Calculated properties

| crystal | space group | case | observed | functional | remark | result |
|---|---|---|---|---|---|---|
| TiMo3CN3 | P3m1 | +1.12% shear strain between [1-100] and [0001] | - | MS2 | - | density of electronic states g(E) within roughly 0.2 eV on either side of the Fermi level 0.311 states/eV per atom |
| Cd$_{3}$MgS$_{2}$Se$_{2}$ | Cmm2 | - | - | MACE-MPA-0+D3(BJ) (machine-learned potential) | - | bulk modulus 50 GPa |
| KBiHf$_{2}$O$_{6}$ | Amm2 | ε$_{biax}$ = +1.5% in the (100) plane, all other strains zero | - | DFT-PBEsol | doubtful | average electron effective mass 1.12 m_e |
| YGaAlN$_{3}$ | P3m1 | - | - | DFT-r2SCAN | - | computed E$_{g}$^dir 1.918 eV |
| bismuth antimonide (BiSb) | R3m | (11$\bar{2}$0) biaxial strain, ε = +4.5% | - | DFT-PBEsol | - | lowest zone-centre optic mode frequency (negative when imaginary) 82.30 cm^-1 |
| Sc$_{2}$InN$_{3}$ | P4/mmm | [001] axis strained uniaxially by +1.5% | - | DFT-r2SCAN | - | strain energy E$_{s}$ 2.161 meV per atom; uniaxial stress (tension positive) 3.797 GPa |
| NiAs-type IrSn | P63/mmc | +1.5% uniaxial strain along [1-100] | - | DFT-PBE | - | mean ε$_{trans}$ -0.552 % |
| InGaN2 | P3m1 | +1% uniaxial strain along [0001], other dimensions held | - | GFN1-xTB (tight binding) | - | strain energy E$_{s}$ 0.801 meV per atom; uniaxial stress (tension positive) 1.699 GPa |
| FeSi-type osmium monosilicide | - | - | volume = 13.22 Å³/atom (diffraction) | DFT-PBE | - | cell volume per atom 13.8 Å^3/atom |
| zincite (zinc oxide) | - | (0001) biaxial strain, ε = -2.4% | unstrained ZnO (P63mc): volume = 11.90 Å³/atom (293 K, diffraction) | DFT-PBEsol | - | cell volume per atom 11.5 Å^3/atom |
| RuCuAl$_{2}$ | Cmmm | (100) biaxial strain, ε = -1.5% | - | DFT-PBEsol | - | longest Ru bond length in the first coordination shell 3.008 Å; strain perpendicular to the (100) plane 1.990 % |
| PdCo$_{2}$ | P6$_{3}$/mmc | - | - | DFT-PBE | - | formation enthalpy 0.20 eV per atom |